inverse Heusler Mn2CoSi in F-43m was studied in DFT-LDA, where its density of states within about 0.2 eV of the Fermi energy equals 0.814 states/eV per atom, its Fermi-surface average of vF equals 1.354 10⁵ m/s, its spin polarization P close to the Fermi level equals 93.24 % and its highest spin moment of any atom equals 2.434 μB. Within r²SCAN, hexagonal La₂O₃ (+1.6% biaxial strain in the (10-10) plane) is found to have a cell volume per atom of 17 Å³/atom. Measurements on unstrained La2O3 (Ia-3) find a volume of 18.62 Å³/atom (diffraction). AlCo₄Ta in F4̄3m (on the lattice of TaNiCo4) was studied in r²SCAN, where its lowest Γ-point phonon frequency excluding acoustic modes (imaginary reported as negative) equals 41.04 1/cm. La6N4SeS in C2/m was studied in DFT-LDA, where its formation energy from the elements equals -1.8 eV per atom. Al₄CuLa₂Pd in Amm2 was studied in r²SCAN, where its formation energy from the elements equals -0.6 eV per atom. Within r²SCAN, AgCsRbSb in P2₁/m is found to have a static dielectric constant κ of 11. Within HISS, Cu2HgSiSe4 in I-42m is found to have a calculated E_gap of 1.5 eV. AlCdLiS₃ in Cm was studied in GGA-PBEsol (remark: without LO-TO splitting), where its highest-frequency Γ mode without LO–TO splitting equals 470 1/cm.